DFT results

Q: What does PBEsol give for TaMnB4 (space group P63mc) (spins alternating (0001) planes)?
A: The density of states within about 0.4 eV of the Fermi energy is 0.414 states/eV per atom, the maximum spin magnetic moment on a single atom is 1.177 μ_B and the energy difference ΔE with respect to the ferromagnetically initialised state is 8.00 meV per Mn atom.

Q: What does r2SCAN+D3(BJ)-ATM give for antimony sesquioxide (Sb₂O₃) (space group Fdd2) (remark: doubtful: it relaxed to a cell whose proportions differ from the given one's by over 8%)?
A: The V/N is 21 Å³/atom.
Experiment gives Sb2O3 (Fd-3m) a volume of 17.34 Å³/atom (diffraction).

Task: estimate the PBE result for IrPtGeSi (space group Pm) (+3.6% biaxial strain in the (001) plane).
Answer: density of states within about 0.2 eV of the Fermi energy 0.192 states/eV per atom, strain energy 34.38 meV/atom and direction-averaged in-plane stress σ_ip (positive for tension) 9.170 GPa

Task: estimate the HSE06@PBE result for Cd2SeSO8 (space group Amm2) (+1.6% biaxial strain in the (001) plane).
Answer: computed energy band gap 3.8 eV

Q: What does PBE give for BaSrRu2O6 (space group Amm2)?
A: The V/N is 13 Å³/atom.

Q: What does PBE give for W3Re (space group R-3m)?
A: The formation energy per atom is 0.0 eV per atom.

Q: What does CHGNet 0.3.0 (machine-learned potential) give for ordered InP₀.₇₅As₀.₂₅ (space group R3m) (+2.25% shear strain between [1-100] and [0001])?
A: The strain energy is 0.260 meV/atom and the shear component of the stress tensor is 0.118 GPa.

Task: estimate the PET-MAD-S 1.6 (machine-learned potential) result for Na₆CSe (space group P6̄m2).
Answer: formation energy per atom 0.0 eV per atom

Q: What does HSE06 give for 2H-Si₀.₅Ge₀.₅ (+3% biaxial strain in the (0001) plane, other dimensions held)?
A: The computed direct band gap is 0.619 eV.

Task: estimate the PBEsol result for CeC₃O₆H₃ (space group R3m) (+2% biaxial strain in the (0001) plane).
Answer: cell length a 10.86 Å, cell parameter along the c axis 3.981 Å, theoretical density 3.369 g/cc, average nearest-neighbor distance ⟨d_NN⟩ 1.294 Å, d_min(C–first shell) 1.113 Å and maximum first-shell bond length around carbon 1.113 Å
Experimentally, unstrained CeC3O6H3 (R3m) has a = 10.706, c = 4.12 Å (296 K, diffraction).

Task: estimate the PET-OMAD-S (machine-learned potential) result for AlIn3N4 (space group Pm-3m).
Answer: modulus of rigidity (Hill average) 113.7 GPa, polycrystalline Young's modulus (Hill) 284.3 GPa, C11 295.9 GPa, C12 136.8 GPa, C44 144.4 GPa and Hill-averaged Poisson ratio 0.250

Task: estimate the r2SCAN result for hcp nickel.
Answer: lowest zone-centre optic mode frequency (negative when imaginary) 110.4 1/cm

Q: What does LDA give for SnSi2 (space group I-4m2) (-2.25% biaxial strain in the (001) plane, other dimensions held) (remark: doubtful: the gap is so narrow that the bands may be crossed or inverted)?
A: The computed energy band gap is 0.1 eV.

Task: estimate the HSE06@PBE result for LiAuI4 (space group P21/c) (+1% biaxial strain in the (001) plane).
Answer: computed energy band gap 0.9 eV

Task: estimate the PET-OMat-S (machine-learned potential) result for Ni3Cu3Sn2 (space group Pm).
Answer: formation energy per atom -0.1 eV per atom

Q: What does PBE+D3(BJ) give for V2S3Te (space group P3m1) (on the lattice of Mo2S3Te)?
A: The magnetic moment is 0.3 μ_B/atom.

Q: What does PBE give for Hf₃Co₃GeSi₂ (space group P6̄2m)?
A: The formation energy per atom is -0.7 eV per atom.

Task: estimate the PBEsol result for TiPdPt₂Si₃Ge (space group Pm) (-0.75% uniaxial strain along [001]).
Answer: cell length a 5.590 Å, lattice parameter b 3.572 Å, cell parameter along the c axis 6.142 Å, theoretical density 9.498 g/cc, average nearest-neighbor distance ⟨d_NN⟩ 2.453 Å and d_min(Pd–first shell) 2.420 Å

Q: What does PBE give for Ti₃NiSi₄ (space group Pm) (+2% biaxial strain in the (001) plane)?
A: The V/N is 14 Å³/atom.

Q: What does PBEsol give for Al₂Cu (space group P3̄m1)?
A: The cell length a is 2.848 Å, the cell parameter along the c axis is 6.167 Å, the theoretical density is 4.505 g/cc, the average nearest-neighbor distance ⟨d_NN⟩ is 2.549 Å, the d_min(Cu–first shell) is 2.549 Å and the maximum first-shell bond length around copper is 2.848 Å.
In experiments on Al2Cu (θ, I4/mcm), the density is 4.36 g/cm³.

Q: What does LDA give for V2TaNbO8 (space group Pm) (no spin)?
A: The cell length a is 4.654 Å, the lattice parameter b is 2.876 Å, the cell parameter along the c axis is 9.384 Å, the theoretical density is 6.659 g/cc and the average nearest-neighbor distance ⟨d_NN⟩ is 1.925 Å.

Task: estimate the PET-OMAD-S (machine-learned potential) result for cubic barium zirconium oxide (+2.4% uniaxial strain along [111]).
Answer: V/N 15 Å³/atom
In the lab, unstrained BaZrO3 (Pm-3m) shows a volume of 14.73 Å³/atom (diffraction).

Q: What does r2SCAN give for ordered Sn₀.₁₂₅Ge₀.₂₅Si₀.₆₂₅ (space group P3m1) (at 2 GPa)?
A: The computed energy band gap is 0.0 eV.

Q: What does LDA give for Ge₂VSbTe₅ (space group P3m1) (+0.8% biaxial strain in the (0001) plane)?
A: The magnetic moment is 0.2 μ_B/atom.